Computed values

| compound | symmetry | case | method | remark | highest optical phonon frequency at Γ [cm-1] | measured |
|---|---|---|---|---|---|---|
| tetragonal SnSiGe2 | P-4m2, no. 115 | +3.6% uniaxial strain parallel to [001] | PBEsol | without LO-TO splitting | 352 | - |
| tetragonal CsKAu2 | P4/mmm, no. 123 | - | PET-OMat-S (machine-learned potential) | without LO-TO splitting | 116 | - |
| SnSi4C5 | I-4 | - | PBEsol | without LO-TO splitting | 816 | - |
| ReMoO6 | P4/mmm | - | PET-OMat-S (machine-learned potential) | without LO-TO splitting | 724 | - |
| hexagonal Au4MgGe | P-6m2, no. 187 | - | SevenNet-l3i5 (machine-learned potential) | without LO-TO splitting | 237 | - |
| orthorhombic Cd4SSeTe2 | Pmm2, no. 25 | - | rVV10 | without LO-TO splitting | 216 | - |
| WNbO4 | Cmmm | - | MACE-MPA-0 (machine-learned potential) | doubtful: it relaxed to a cell whose proportions differ from the given one's by over 8%; without LO-TO splitting | 398 | - |
| wurtzite cadmium sulfide | - | - | PBE+D3(BJ) | without LO-TO splitting | 292 | CdS (F-43m): highest zone-centre phonon = 246 cm⁻¹ (film, 4.1 nm, 100 K, in situ resonant Raman) |
| cubic cesium hexafluorosilicate | Fm-3m, no. 225 | - | PBE | without LO-TO splitting | 683 | highest zone-centre phonon = 723 cm⁻¹ (powder, infrared absorption in Nujol mull) |
| trigonal copper aluminum oxide | P3m1, no. 156 | - | SevenNet-0 (machine-learned potential) | without LO-TO splitting | 818 | CuAlO2 (delafossite, R-3m): highest zone-centre phonon = 767 cm⁻¹ (powder, Raman spectroscopy) |
| HfTiZr2Se8 | C222 | - | MACE-MPA-0 (machine-learned potential) | without LO-TO splitting | 204 | - |
| CaSc2Si2O8 | P-3c1 | - | MACE-MPA-0 (machine-learned potential) | without LO-TO splitting | 1058 | - |
| trigonal Ge3Si | P3m1, no. 156 | - | optB86b-vdW | without LO-TO splitting | 383 | - |
| AuReO4 | I41/a | - | r2SCAN | doubtful: it relaxed to a cell whose proportions differ from the given one's by over 8%; without LO-TO splitting | 932 | - |
| rhombohedral cesium hexafluoroniobate | R-3, no. 148 | - | PET-OMAD-S (machine-learned potential) | without LO-TO splitting | 652 | - |
| Nb8C3N5 | Pmmm | - | PET-MAD-S 1.6 (machine-learned potential) | without LO-TO splitting | 642 | - |
| rock-salt scandium nitride | - | - | PBEsol | without LO-TO splitting | 304 | ScN (Fm-3m): highest zone-centre phonon = 340.7 cm⁻¹ (film, spectroscopic ellipsometry) |
| monoclinic Au3In2Sb | C2/m, no. 12 | - | PET-OMAD-S (machine-learned potential) | without LO-TO splitting | 150 | - |
| rhombohedral VCo3GeSi3 | R3, no. 146 | - | MACE-MPA-0 (machine-learned potential) | without LO-TO splitting | 397 | - |
| monoclinic YGaN2 | Cm, no. 8 | - | MACE-MPA-0 (machine-learned potential) | without LO-TO splitting | 618 | - |
| tetragonal tungsten digermanide | I4/mmm, no. 139 | biaxially strained by +0.5% in the (100) plane | PBEsol | without LO-TO splitting | 265 | - |
| cubic indium arsenide | F-43m, no. 216 | -0.75% uniaxial strain parallel to [111] | PBE | without LO-TO splitting | 203 | unstrained InAs (F-43m): highest zone-centre phonon = 217 cm⁻¹ (at room temperature, by Raman scattering) |
| Ca2SiCO6 | R32 | - | PBE | without LO-TO splitting | 1346 | - |
| beta-tin selenide | - | - | r2SCAN+rVV10 | without LO-TO splitting | 171 | - |
| orthorhombic Sc2GaN3 | Immm, no. 71 | - | PET-OMat-S (machine-learned potential) | without LO-TO splitting | 582 | - |
| diamond (carbon) | - | biaxially strained by -1% in the (111) plane | non-SCC DFTB (tight binding) | without LO-TO splitting | 1422 | unstrained C (diamond, Fd-3m): highest zone-centre phonon = 1332 cm⁻¹ (single crystal, T2g, Raman) |
| rhombohedral YIn3N4 | R-3m, no. 166 | - | PBEsol | without LO-TO splitting | 569 | - |
| sinoite (disilicon dinitride oxide) | - | biaxially strained by -3.6% in the (010) plane, cell otherwise fixed | PBEsol | without LO-TO splitting | 1089 | - |
| tetragonal LaIrGe3 | I4mm, no. 107 | at a pressure of 6 GPa | r2SCAN | without LO-TO splitting | 271 | - |
| orthorhombic Sn2CGe | Pmn2_1, no. 31 | - | PET-OMAD-S (machine-learned potential) | without LO-TO splitting | 547 | - |
| cubic TiNbRu2 | Fm-3m, no. 225 | at a pressure of 5 GPa | r2SCAN | without LO-TO splitting | 225 | - |
| tetragonal SrCaZr2O6 | P4/mmm, no. 123 | - | PBE | without LO-TO splitting | 776 | - |